## PtGd$_4$Mg (F-43m, no. 216)
PBE+U results
lattice constant a: 14.05 Å

## Ni$_2$ErSi$_2$ (I4/mmm, no. 139)
PBEsol results
lattice constant a: 3.900 Å
c-axis length: 9.525 Å
theoretical density: 7.814 g/cc
mean nearest-neighbor separation: 2.423 Å
minimum first-shell distance around Ni: 2.276 Å
maximum first-shell bond length around nickel: 2.276 Å
observed: a = 3.943, c = 9.543 Å (295 K, diffraction)

## SnTiS$_4$, free-standing 2D crystal
LDA results
lattice constant a: 3.453 Å
cell parameter along the b axis: 6.160 Å
mean nearest-neighbor separation: 2.439 Å
distance between the outermost atomic planes: 2.890 Å

## CaHf2O5 (Cmcm)
r²SCAN results
lattice constant a: 3.944 Å
cell parameter along the b axis: 10.69 Å
c-axis length: 10.91 Å
theoretical density: 6.886 g/cc
mean nearest-neighbor separation: 2.046 Å
minimum first-shell distance around Hf: 1.968 Å

## PtFe$_6$Mn (P4/mmm, no. 123)
PBEsol results
lattice constant a: 4.037 Å
c-axis length: 5.748 Å
theoretical density: 10.37 g/cc
mean nearest-neighbor separation: 2.457 Å

## Bi2FeAlO6 (Pmm2)
rev-vdW-DF2 results
remark: not the ground state
lattice constant a: 3.688 Å
cell parameter along the b axis: 7.364 Å
c-axis length: 4.707 Å
theoretical density: 7.752 g/cc
mean nearest-neighbor separation: 1.947 Å
minimum first-shell distance around Bi: 2.310 Å

## TiHfSnPbO$_6$ (F-43m, no. 216)
PBEsol results
lattice constant a: 8.025 Å
theoretical density: 8.330 g/cc
mean nearest-neighbor separation: 2.139 Å
minimum first-shell distance around Ti: 1.950 Å
maximum first-shell bond length around titanium: 1.950 Å

## Pd$_4$Ba$_2$PAs$_3$ (P4mm, no. 99), biaxial ε$_∥$ = -1%, (110) plane
PBE results
lattice constant a: 4.376 Å
c-axis length: 11.58 Å
theoretical density: 7.163 g/cc
mean nearest-neighbor separation: 2.702 Å
minimum first-shell distance around P: 2.452 Å
maximum first-shell bond length around phosphorus: 2.531 Å

## Ba2MnFeO5 (Fmmm)
PBE+U results
lattice constant a: 7.933 Å
cell parameter along the b axis: 8.073 Å
c-axis length: 17.62 Å

## In$_2$Sc$_3$N$_5$ (I4/mmm, no. 139)
PBEsol results
lattice constant a: 3.203 Å
c-axis length: 22.87 Å
theoretical density: 6.152 g/cc
mean nearest-neighbor separation: 2.234 Å
minimum first-shell distance around N: 2.187 Å
maximum first-shell bond length around nitrogen: 2.337 Å

## InScB$_2$O$_6$ (R-3, no. 148), uniaxial strain ε = -2.4% along [1-100]
PBEsol results
lattice constant a: 4.735 Å
c-axis length: 15.46 Å
theoretical density: 4.531 g/cc
mean nearest-neighbor separation: 1.530 Å
minimum first-shell distance around In: 2.160 Å
maximum first-shell bond length around indium: 2.185 Å

## Sc$_3$NSe$_3$ (P-62m, no. 189)
PBEsol results
lattice constant a: 6.641 Å
c-axis length: 3.554 Å
theoretical density: 4.720 g/cc
mean nearest-neighbor separation: 2.310 Å
minimum first-shell distance around N: 1.917 Å
maximum first-shell bond length around nitrogen: 1.917 Å